compound	space group	case	method	result	measured
PbSn3O4	Cm, No. 8	at 2 GPa	rev-vdW-DF2	longest distance from Sn to its first shell of neighbours 2.462 Å; change in volume -5.966 %	-
SrFe2As4	Fddd, No. 70	-	DFT-PBE	lattice constant a 5.711 Å; lattice constant b 9.631 Å; lattice constant c 21.09 Å	-
NiCrS2Br2	-	two-dimensional crystal	DFT (r2SCAN)	magnetic moment 0.54 μB/atom	-
EuTe	Fm-3m, No. 225	-	DFT-PBEsol	volume 32.3 Å³/atom	volume 35.68 Å³/atom (diffraction)